- monoclinic CoAlSi (P2_1/m): DFT-r2SCAN shear modulus 88 GPa, modulus of elasticity in tension 222 GPa
- cubic Ti3NbC4 (Pm-3m): DFT-r2SCAN shear modulus 209 GPa, modulus of elasticity in tension 501 GPa [experimental value: Ti0.75Nb0.25C (alloy, Fm-3m): Young's modulus 497 GPa (nanoindentation)]
- hexagonal NiSn (P6_3/mmc): DFT-r2SCAN shear modulus 54 GPa, modulus of elasticity in tension 143 GPa
- BaSr2O3 (Immm): DFT-r2SCAN shear modulus 49 GPa, modulus of elasticity in tension 124 GPa
- magnesite (MgCO3) (R-3c): r2SCAN+rVV10 shear modulus 74 GPa, modulus of elasticity in tension 185 GPa [experimental value: shear modulus 68 GPa (magnesite), Young's modulus 169.7 GPa (magnesite)]
- tiemannite (HgSe): DFT-r2SCAN shear modulus 13.6 GPa, modulus of elasticity in tension 37.5 GPa [experimental value: shear modulus 14.8 GPa (isotropic average of measured elastic constants)]
- orthorhombic Zr3IrN (Cmcm): DFT-r2SCAN shear modulus 82 GPa, modulus of elasticity in tension 214 GPa
- YAlSi (Cmcm): DFT-r2SCAN shear modulus 69 GPa, modulus of elasticity in tension 166 GPa